Computed values

YInAl2N4 (space group Pmm2, orthorhombic) | DFT-PBEsol | volume 11 Å³/atom
ZnCdGa4O8 (space group F-43m, cubic) | GFN1-xTB (tight binding) | volume 12 Å³/atom
TaSbO5 (space group P2/m, monoclinic), biaxial ε_∥ = +1.2%, (001) plane | DFT-PBEsol | volume 12 Å³/atom
InCuP2O6 (space group C2, monoclinic) | PBE+D3(BJ) | volume 13 Å³/atom
GaAlN2 (space group Cm) | PET-OMat-S (machine-learned potential) | volume 11 Å³/atom
titanium(IV) oxide (TiO2) (space group P3221, trigonal) | GFN1-xTB (tight binding) | volume 17 Å³/atom [experimental value: TiO2 (P42/mnm): volume 10.40 Å³/atom (diffraction)]
ZnAl6SiN8 (space group Pm) | DFT-PBE | volume 11 Å³/atom
cobaltous oxide (CoO) (space group R-3m, rhombohedral) | DFT-PBE (remark: doubtful: this method may have relaxed the cell to another structure than the given one) | volume 9 Å³/atom [experimental value: CoO (Fm-3m): volume 9.65 Å³/atom (diffraction)]
Hf2Zr5N7 (space group C2/m, monoclinic), ordered, space group C2/m, 38% unlike pairs | PET-OMat-S (machine-learned potential) | volume 12 Å³/atom
LiMg2Tl (space group Fm-3m, cubic) | PBE+D3 | volume 21 Å³/atom [experimental value: volume 19.97 Å³/atom (diffraction)]
Ac3Ge (space group P63/mmc) | DFT-r2SCAN | volume 35 Å³/atom
ZrRuGe2Si2 (space group C2) | MACE-MPA-0 (machine-learned potential) | volume 16 Å³/atom